Computed values

| crystal | symmetry | case | measured | functional | remark | result |
|---|---|---|---|---|---|---|
| VNi3 | Fmmm | - | VNi3 (I4/mmm): volume 11.31 Å³/atom (diffraction) | HSE06 | - | volume 10.8 A^3/atom |
| Mg₂SnGeN₄ | No. 82 | - | - | PET-MAD-S 1.6 (machine-learned potential) | - | single-crystal elastic constant C44 123.1 GPa; Poisson's ratio (Voigt–Reuss–Hill average) 0.263; aggregate compressional wave velocity VP 7.146 km s⁻¹; vt (polycrystal) 4.052 km s⁻¹; elastic Debye temperature θD 572.6 K |
| BeCdO₂ | No. 31 | - | - | N12 | - | volume 10.1 A^3/atom |
| CuBS2 | I-42d | -1% uniaxial strain along [110] | - | r2SCAN | - | E_strain 0.845 meV atom⁻¹; uniaxial stress (+ tensile, − compressive) -1.935 GPa |
| CuNiGe4 | R-3m | - | - | HISS | doubtful: it relaxed to a cell whose proportions differ from the given one's by over 8%; without LO-TO splitting | highest Γ-point phonon frequency 232 cm-1 |
| ordered Cd₀.₇₅Hg₀.₂₅Pt | No. 139 | - | - | PBEsol | - | lowest optical-branch frequency at the BZ center (negative for an imaginary mode) 69.87 cm-1 |
| BaSrPtZn | No. 160 | - | - | PBEsol | - | density of states N(E) averaged over approximately EF ± 0.2 eV 0.671 states/eV per atom; polycrystalline shear modulus in the Voigt-Reuss-Hill approximation 8.84 GPa; Young's modulus (Voigt–Reuss–Hill average) 23.54 GPa; single-crystal elastic constant C11 56.79 GPa; single-crystal elastic constant C12 32.58 GPa; single-crystal elastic constant C13 9.40 GPa |
| yttrium pyrosilicate | No. 227 | - | - | HSE06 | without LO-TO splitting | highest Γ-point phonon frequency 784 cm-1 |
| GaAlAsSb | Pmm2 | -1.5% biaxial strain in the (001) plane, other dimensions held | - | LAK | - | E_strain 4.703 meV atom⁻¹; direction-averaged in-plane stress σip (positive for tension) -2.080 GPa |
| Hf₂NbIn | No. 123 | - | - | r2SCAN | - | volume 20.9 A^3/atom |
| Sc₅AlN₆ | No. 47 | - | - | PBEsol | - | formation energy from the elements -1.89 eV atom⁻¹ |
| SrAg2PtGe | I4mm | - | - | PBEsol | - | single-crystal elastic constant C33 138.3 GPa; single-crystal elastic constant C44 35.08 GPa; free-carrier plasma energy averaged over all directions 4.866 eV; in-plane Drude plasma frequency 4.581 eV; Drude plasma energy ħω_p along the c axis 5.391 eV; ρ × λ (directional average) 14.08 10⁻¹⁶ Ω m² |
| aluminum niobate | No. 13 | - | - | PBEsol | - | elastic Debye temperature θD 652.6 K |
| IrN2 | P21/c | +1.5% uniaxial strain along [100], other dimensions held | - | GAM | doubtful: the gap is so narrow that the bands may be crossed or inverted | theoretical minimum direct band gap 0.664 eV |
| AgGaGeSe₄ | No. 82 | - | - | PET-OMat-S (machine-learned potential) | - | volume 26.4 A^3/atom |
| Sr₃Ga₂SnPb | No. 44 | fixed Sr₃Ga₂SnGe cell | - | LDA | - | density of states N(E) averaged over approximately EF ± 0.2 eV 0.297 states/eV per atom |